{"formula": "AuSn4", "sg": "#88", "xc": "PET-MAD-S 1.6 (machine-learned potential)", "volume [Å³/atom]": 26.1, "lab value": "AuSn4 (Aea2): volume = 24.84 Å³/atom (diffraction)"}
{"formula": "Li2CdSiTe4", "sg": "#121", "xc": "PET-OMat-S (machine-learned potential)", "volume [Å³/atom]": 31.2}
{"formula": "Mo4W5", "sg": "#12", "xc": "r2SCAN", "volume [Å³/atom]": 15.8}
{"formula": "NaLiB2C2", "sg": "#187", "case": "under uniaxial strain of +2% in the [0001] direction", "xc": "PBEsol", "volume [Å³/atom]": 8.6}
{"formula": "Ti2Mo5", "sg": "R-3m", "xc": "EAM (force field)", "volume [Å³/atom]": 16.1}
{"formula": "MgHf4N5", "sg": "I4/m", "case": "+0.75% uniaxial strain along [001]", "xc": "PBEsol", "volume [Å³/atom]": 11.2}
{"formula": "MoSe2", "sg": "#187", "case": "under 1.5 GPa pressure", "xc": "r2SCAN+D3(BJ)", "volume [Å³/atom]": 21.5}
{"formula": "B2 CoAl", "xc": "PET-OMat-S (machine-learned potential)", "volume [Å³/atom]": 11.6}
{"formula": "Hf2Ti2Al3", "sg": "#191", "case": "under uniaxial strain of +3% in the [1-100] direction", "xc": "SevenNet-l3i5 (machine-learned potential)", "volume [Å³/atom]": 18.4}
{"formula": "CO2", "sg": "P42/mnm", "case": "at 2 GPa", "xc": "HSE06+D3", "volume [Å³/atom]": 12.8, "lab value": "CO2 (Pa-3) at ambient pressure: volume = 14.82 Å³/atom (150 K, diffraction)"}
{"formula": "TiFeSi", "sg": "#194", "xc": "PBEsol", "volume [Å³/atom]": 12.4, "lab value": "TiFeSi (Ima2): volume = 13.23 Å³/atom (diffraction)"}
{"formula": "W3Ru2Ni", "sg": "#123", "xc": "HSE03", "volume [Å³/atom]": 14.1}
{"formula": "In4Al3N2As5", "sg": "R3m", "xc": "PBEsol", "volume [Å³/atom]": 21.9}
{"formula": "ScRh4Al3", "sg": "Pmmm", "xc": "PET-OMat-S (machine-learned potential)", "volume [Å³/atom]": 14.3}
{"formula": "Cs3MoO3H3", "sg": "#146", "case": "under uniaxial strain of +2% in the [1-100] direction", "xc": "PBEsol", "volume [Å³/atom]": 19.9}
{"formula": "Co4Al2Si3Ge", "sg": "Cm", "case": "at 15 GPa", "xc": "PET-OMat-S (machine-learned potential)", "volume [Å³/atom]": 11.8}
{"formula": "rock salt HgO", "xc": "MS2", "volume [Å³/atom]": 14.4, "lab value": "HgO (Imm2): volume = 16.13 Å³/atom (diffraction)"}
{"formula": "Zr4GaSiC2", "sg": "#187", "xc": "PBEsol", "volume [Å³/atom]": 16.2}
{"formula": "LaAlTiO5", "sg": "#15", "case": "(001) in-plane biaxial strain of -1.5%", "xc": "HSE06", "volume [Å³/atom]": 12.2}
{"formula": "Nb4W2Mo3", "sg": "#164", "case": "(0001) in-plane biaxial strain of +1%", "xc": "r2SCAN", "volume [Å³/atom]": 16.8}
{"formula": "beta-UCdO4", "case": "under uniaxial strain of +2.4% in the [001] direction", "xc": "PBEsol", "volume [Å³/atom]": 14.2, "lab value": "unstrained UCdO4 (Cmmm): volume = 14.09 Å³/atom (diffraction)"}
{"formula": "BeAg2SiTe3S", "sg": "#1", "xc": "rSCAN", "volume [Å³/atom]": 25.6}
{"formula": "Ta2TiSi2C5", "sg": "#156", "case": "P3m1-type order, 30% pairs of dissimilar atoms", "xc": "PET-OMAD-S (machine-learned potential)", "volume [Å³/atom]": 12.3}
{"formula": "Ag2FeGeSe4", "sg": "Pmn21", "xc": "HISS", "remark": "not the ground state", "volume [Å³/atom]": 25.1}
{"formula": "TiNi5", "sg": "Cmmm", "case": "+1.5% biaxial strain in the (001) plane", "xc": "SevenNet-l3i5 (machine-learned potential)", "volume [Å³/atom]": 11.5}
{"formula": "Mg3Au4Al", "sg": "#139", "xc": "r2SCAN", "volume [Å³/atom]": 17.1}
{"formula": "GaBrF", "sg": "#2", "xc": "vdW-DF", "volume [Å³/atom]": 24.0}
{"formula": "SrCl2", "sg": "#194", "xc": "rev-vdW-DF2", "volume [Å³/atom]": 24.4, "lab value": "SrCl2 (Fm-3m): volume = 28.30 Å³/atom (diffraction)"}
{"formula": "SrMgSb", "sg": "I4/mmm", "xc": "MACE-MPA-0 (machine-learned potential)", "volume [Å³/atom]": 30.4}
{"formula": "ordered MgSe0.125Te0.875", "sg": "#42", "case": "(100) in-plane biaxial strain of -0.75%", "xc": "PET-OMat-S (machine-learned potential)", "volume [Å³/atom]": 33.2}
{"formula": "ZrNbSi2As2", "sg": "P4mm", "xc": "r2SCAN", "volume [Å³/atom]": 17.1}
{"formula": "TiO2", "sg": "#36", "xc": "rigid-ion Morse (force field)", "volume [Å³/atom]": 23.3, "lab value": "TiO2 (P42/mnm): volume = 10.41 Å³/atom (diffraction)"}